Simulation summary

formula & space group & system & method & remark & result & observed \\
\hline
MnPtSe4 & C2/m & - & HSE & not the ground state; doubtful: the moment doesn't fit the electron count, so bands are partly filled on this k-mesh & calculated occupied-unoccupied gap 0.000 eV; highest spin moment of any atom 3.851 μ_B & - \\
Y₂PTe & R-3m, no. 166 & neutral Va_Te, supercell of 28 atoms & GAM & - & electronic density of states near the Fermi level (within about 0.4 eV) 0.397 states/eV per atom & - \\
Sc₃NiC₄ & Immm, no. 71 & Zr_Sc (8-fold site), 1 of 12 replaced & r²SCAN & - & electronic density of states near the Fermi level (within about 0.4 eV) 0.282 states/eV per atom & - \\
SrCaSi & F-43m & - & HSE12s & - & calculated electronic band gap 0.84 eV & - \\
Ti₃Ni₅ & Amm2, no. 38 & - & GGA-PBEsol & - & ΔHf -0.38 eV atom⁻¹ & - \\
InAl₃P₄ & Cm, no. 8 & neutral Va_In, supercell of 48 atoms & r²SCAN & doubtful: the moment doesn't fit the electron count, so bands are partly filled on this k-mesh & net μ_spin per cell 2 μ_B; highest spin moment of any atom 0.426 μ_B & - \\
Rb3MgH5 & I4/mcm & Ga substituting for Mg, 1 in 4 & r²SCAN & - & substitutional energy 1.75 eV & - \\
SrMnSb2 & P4/nmm & (101) surface, 8.1 Å film & HSE & not the ground state & calculated electronic band gap 0.00 eV & - \\
TiMnCoGa & F-43m & neutral Co-on-Ti antisite, 32-atom cell & PBEsol+DMFT & - & max. long-lived d moment (PM state) 2.410 μ_B; maximum instantaneous local moment of a d shell 2.917 μ_B & - \\
ScAuAl & P-62c, no. 190 & - & GGA-PBEsol & doubtful: the k-mesh, or the interpolation on it, may be too coarse & unit-cell parameter a 7.114 Å; unit cell dimension c 7.437 Å & a = 7.229, c = 7.242 Å (single crystal, 295 K, single-crystal X-ray diffraction) \\
LuH₂O₂Cl (010) surface & P2₁/m, no. 11 & film 3.5 angstroms in thickness & SCAN+rVV10 & - & conduction band minimum below the vacuum level 1.72 eV & - \\
FeSc2Ge2 & Immm & - & HSE & - & electronic density of states near the Fermi level (within about 0.4 eV) 0.396 states/eV per atom; spin polarisation near the Fermi level 22.81 %; highest spin moment of any atom 2.784 μ_B & - \\
Ti₃Zn₃N & Fd-3m, no. 227 & Mn_Zn (12-fold site), 1 of 12 replaced & HSE & - & electronic density of states near the Fermi level (within about 0.4 eV) 0.365 states/eV per atom; spin polarisation near the Fermi level 0.81 %; net μ_spin per cell 4.021 μ_B; highest spin moment of any atom 3.987 μ_B & - \\
Ba₂HfFeO₆ & Fm-3m, no. 225 & Cl_O, 1 of 18 replaced & BEEF-vdW & doubtful: it includes the strain energy of another functional's geometry & substitutional energy 0.88 eV & - \\
CoNiAl₆ (11-20) surface & R3m, no. 160 & film 6.9 angstroms in thickness & EAM (force field) & - & surface energy per unit area 1.18 J m-2 & - \\
Mn₆ZnGeN₂ & P4/mmm, no. 123 & neutral N_Zn, supercell of 40 atoms & GGA-PBEsol & - & electronic density of states near the Fermi level (within about 0.4 eV) 0.797 states/eV per atom; spin polarisation near the Fermi level -15.43 %; net μ_spin per cell 27.67 μ_B; highest spin moment of any atom 1.528 μ_B & - \\
ScCoBN (100) surface & P4/nmm, no. 129 & film 6.6 angstroms in thickness & DFT-LDA & - & electronic density of states near the Fermi level (within about 0.2 eV) 0.591 states/eV per atom & - \\
SnCuCr4Se8 & I-4m2 & - & HSE & - & highest spin moment of any atom 3.119 μ_B & - \\
TiPt₄S₁₀ & P-3m1, no. 164 & - & r²SCAN+rVV10 & - & calculated largest energy gap near the Fermi level 0.225 eV; calculated occupied-unoccupied gap 0.225 eV & - \\
Sc3CoRh2Pt6 & C2/m & - & SOGGA11 & - & mean atomic volume 15.5 Å^3/atom & - \\
Fe₂Co₂Ge (0001) surface & R-3m, no. 166 & film 8.2 angstroms in thickness & r²SCAN & - & electronic density of states near the Fermi level (within about 0.2 eV) 0.430 states/eV per atom; spin polarisation near the Fermi level -11.58 %; highest spin moment of any atom 3.125 μ_B & - \\
Cr₂WMoC₄ & Pmm2, no. 25 & Co_Cr (site 2 of 2), 1 of 8 replaced & BEEF-vdW & - & electronic density of states near the Fermi level (within about 0.4 eV) 0.356 states/eV per atom & - \\
PtZn₇ & Fm-3m, no. 225 & Au_Pt, 1 of 4 replaced & HSE12 & - & electronic density of states near the Fermi level (within about 0.4 eV) 0.220 states/eV per atom & - \\
Sc₆In₂N & Fm-3m, no. 225 & neutral Va_Sc, 36-atom supercell, referenced to the pure elements & r²SCAN & - & energy of formation 1.55 eV & - \\